DFT results

compound & space group & system & theory & remark & result & expt. \\
\hline
Pt2 Rh1 Sn4(10-11) & R-3m, rhombohedral & 3.6 Å slab & DFT (r2SCAN) & doubtful: the k-mesh, or the interpolation on it, may be too coarse & work function φ 4.5 eV & - \\
elemental ruthenium & R-3m, rhombohedral & - & WC & - & electronic density of states near the Fermi level (within about 0.2 eV) 0.867 states/eV per atom; Fermi velocity averaged over the Fermi surface 5.413 10⁵ m/s & - \\
Au3Ag2 & P4/m & (110) surface, 13.5 Å film & DFT (LDA) & doubtful: it includes the strain energy of another functional's geometry & specific surface energy 1.8 J/m² & - \\
As1 Cu1 Ga1 Pd4 & P4/mmm, tetragonal & neutral helium interstitial defect, 28-atom supercell & DFT (r2SCAN) & - & largest displacement of a host atom 0.056 angstrom & - \\
hexagonal ZrPt$_{3}$ & - & - & HISS & - & electronic density of states near the Fermi level (within about 0.4 eV) 0.102 states/eV per atom & - \\
Pd1 Tl1 Yb1 & P31m, trigonal & hafnium replacing ytterbium, on 1 of 9 sublattice sites & DFT (r2SCAN) & - & c lattice constant 3.787 angstrom; average distance from the dopant site to its 11 nearest neighbors 3.080 angstrom; relative change in volume per atom -1.512 % & - \\
Co1 Pt1 Se4 & - & aluminum replacing cobalt in a sheet, on 1 of 6 sublattice sites & BLYP & doubtful: it includes the strain energy of another functional's geometry & energy of substitution -1.9 eV & - \\
Ge1 Hf1 Mg2 O6 & R3, rhombohedral & - & hybrid DFT (HSE06) & - & E$_{f}$ -2.8 eV per atom & - \\
Co2 Cr1(001) & Cmcm, orthorhombic & 5.9 Å slab & DFT-PBEsol & doubtful & net magnetization 0.2 Bohr magnetons per atom & - \\
L12 MnPt$_{3}$ & - & - & DFT-PBEsol & - & a-axis lattice constant 3.872 angstrom; D$_{calc}$ 18.32 g/cc; average nearest-neighbor distance 2.738 angstrom; mean Mn–neighbor distance (12 nearest neighbors) 2.738 angstrom & a = 3.89 Å \\
B2 CoGa & - & silicon replacing gallium, on 1 of 16 sublattice sites & DFT (r2SCAN) & - & electronic density of states near the Fermi level (within about 0.4 eV) 0.471 states/eV per atom; spin polarization near the Fermi level 24.01 %; total spin moment m$_{s}$ of the cell 6.991 μB; maximum local spin moment 0.749 μB & - \\
Cl3 Rb1 & P-1, triclinic & sulfur replacing chlorine (site 2 of 3), on 1 of 18 sublattice sites & DFT-PBEsol & - & total spin moment m$_{s}$ of the cell 1 μB; maximum local spin moment 0.430 μB & - \\
Pb3SnSe4 & I4/mmm & (100) surface, 6.1 Å film & HISS & - & conduction band minimum below the vacuum level 2.9 eV & - \\
S1 Se3 Zn4 & Cm, monoclinic & - & DFT-PBEsol & - & volume per atom 22 Å³/atom & - \\
Ba2Sr3Al5Sn & P-6m2 & - & hybrid DFT (HSE06) & - & electronic density of states near the Fermi level (within about 0.4 eV) 0.267 states/eV per atom & - \\
In5AlAs3Sb3 & P3m1 & neutral In-on-Sb antisite (site 2 of 3), 36-atom cell & DFT (r2SCAN) & doubtful & total spin moment m$_{s}$ of the cell 0.445 μB; maximum local spin moment 0.070 μB & - \\